wurtz-stannite AgCd2GaSe4
functional: r²SCAN
computed E_gap: 0.99 eV
lab value: band gap = 1.7 eV (293 K, optical absorption edge)

CaO7Ti2Zr (C2)
functional: DSH
computed E_gap: 7.07 eV

rhombohedral barium titanium oxide, +1% [11-20] uniaxial strain
functional: HSE
computed E_gap: 3.67 eV
lab value: unstrained BaTiO3 (tetragonal perovskite): band gap = 3.2 eV (approximate value)

CSi6Sn (P-42m)
functional: GGA-PBEsol
computed E_gap: 0.00 eV

monoclinic aluminium niobate, +2% equibiaxial strain in (001), other strain components zero
functional: HSE
computed E_gap: 5.05 eV

B2NP (Pmn21), applied [100]–[010] shear of +1.8%
functional: evGW0@r2SCAN
computed E_gap: 1.19 eV

TiAuIn (F-43m)
functional: evGW@r2SCAN
computed E_gap: 0.54 eV

CsKPb2Tl2 (P4mm)
functional: HISS
computed E_gap: 0.00 eV

Ba2Nb2O7 (C2/m)
functional: HSE
computed E_gap: 5.81 eV

ScSnTe (P4/nmm), under biaxial strain of +0.5% in the (001) plane
functional: DFT-LDA
computed E_gap: 0.00 eV

CaRhMnSi2 (I-4m2)
functional: PBEsol+SOC
computed E_gap: 0.00 eV

B7NP6 (I-4m2)
functional: evGW0@r2SCAN
computed E_gap: 1.35 eV

Al4AsNP2 (Pmm2)
functional: r²SCAN
computed E_gap: 1.22 eV

BCu2InSe2Te2 (P1)
functional: GGA-PBEsol
computed E_gap: 0.54 eV

SbSeCl (R3m)
functional: r2SCAN+D3(BJ)
computed E_gap: 1.16 eV

Ga2AlSb2As (Imm2)
functional: Hartree-Fock+SOC
computed E_gap: 6.09 eV